Calculated properties

Tl2CdGeSe4 [I-42m] was studied in r2SCAN0, where its atomic volume equals 28 Å³/atom.

Within r²SCAN, SrGeV$_{2}$O$_{8}$ [C2/m, #12] is found to have an atomic volume of 14 Å³/atom.

Within PBEsol, V$_{4}$InC$_{2}$As [P-6m2, #187] is found to have an atomic volume of 12 Å³/atom.

Within r²SCAN, Ca$_{2}$RuGa$_{3}$ [P6$_{3}$/mmc, #194] is found to have an atomic volume of 19 Å³/atom.

Within r²SCAN, Al$_{6}$As$_{5}$N [P31m, #157] is found to have an atomic volume of 20 Å³/atom.

Within PBEsol, Sr$_{4}$Ag [Fmmm, #69] is found to have an atomic volume of 42 Å³/atom.

Within PBEsol, ScNiLiAl [Imm2, #44] is found to have an atomic volume of 14 Å³/atom.

Zr$_{2}$PdZn$_{2}$ [P4/mbm, #127] was studied in r²SCAN, where its atomic volume equals 18 Å³/atom.

TiV$_{4}$Mo [Cmmm, #65] was studied in HISS, where its atomic volume equals 14 Å³/atom.

In the lab, SrAuBi (P63/mmc) shows a volume of 28.80 Å³/atom (diffraction). SrAuBi [F-43m, #216] was studied in PBEsol, where its atomic volume equals 29 Å³/atom.

In the lab, Sr2AuN (Cmcm) shows a volume of 23.61 Å³/atom (diffraction). Sr2AuN [R-3m, No. 166] was studied in PBEsol, where its atomic volume equals 23 Å³/atom.

Sr$_{2}$Au$_{2}$PAs [P-6m2, #187] was studied in MACE-MPA-0 (machine-learned potential), where its atomic volume equals 24 Å³/atom.

Within PBEsol, Fr$_{8}$Hg$_{2}$As$_{3}$P [Pm, #6] (remark: doubtful: the cell isn't fully relaxed) is found to have an atomic volume of 47 Å³/atom.

Within PET-OMat-S (machine-learned potential), Sc$_{3}$RhGaAl$_{2}$Sn$_{2}$ [Amm2, #38] is found to have an atomic volume of 20 Å³/atom.

Ti$_{2}$Ru$_{3}$Sb$_{2}$ [R3m, #160] was studied in SevenNet-0 (machine-learned potential), where its atomic volume equals 17 Å³/atom.

LiMgLa$_{2}$Rh$_{2}$Si$_{4}$ [C222, #21] was studied in r2SCAN+SOC, where its atomic volume equals 18 Å³/atom.

SrNi2F6 [C2/m] was studied in TM, where its atomic volume equals 14 Å³/atom.

Within MACE-MPA-0 (machine-learned potential), TaPd [P4/nmm, #129] is found to have an atomic volume of 17 Å³/atom.

Within HSEsol, Mg2HgZnS4 [I-42m] is found to have an atomic volume of 22 Å³/atom.

Within PET-OMAD-S (machine-learned potential), PdRhSe3 [R-3] is found to have an atomic volume of 19 Å³/atom.

Ti4Ag5Au [Amm2] was studied in MACE-MPA-0 (machine-learned potential), where its atomic volume equals 17 Å³/atom.

MoPt [P4/mmm, #123] was studied in r2SCAN+SOC, where its atomic volume equals 15 Å³/atom.

Ba$_{5}$O$_{4}$ [I4/m, #87] was studied in PBEsol, where its atomic volume equals 23 Å³/atom.

When CsPbI3 (Pnma) is measured, the volume is 44.51 Å³/atom (295 K, diffraction). CsPbI3 [Cmcm] was studied in r²SCAN, where its atomic volume equals 47 Å³/atom.

Within PBEsol, TaIr$_{2}$RuSi$_{2}$ [I4mm, #107] is found to have an atomic volume of 14 Å³/atom.

Within PBEsol, MnCu3In4 [I4/mmm] is found to have an atomic volume of 16 Å³/atom.

BaAu$_{2}$Ga$_{2}$ [I4/mmm, #139] was studied in r²SCAN, where its atomic volume equals 23 Å³/atom.

Mg5CdSSe5 [P31m] was studied in SevenNet-0 (machine-learned potential), where its atomic volume equals 27 Å³/atom.

Within PBEsol, Hf$_{3}$TiO$_{8}$ [Immm, #71] is found to have an atomic volume of 12 Å³/atom.

HfZr$_{2}$S$_{3}$Se$_{3}$ [Cm, #8] was studied in r2SCAN+D3(BJ), where its atomic volume equals 24 Å³/atom.

Within r2SCAN+D4, CsBrF [I4/mmm, #139] is found to have an atomic volume of 30 Å³/atom.

TiNb$_{2}$C [Pmn2$_{1}$, #31] was studied in PBEsol, where its atomic volume equals 14 Å³/atom.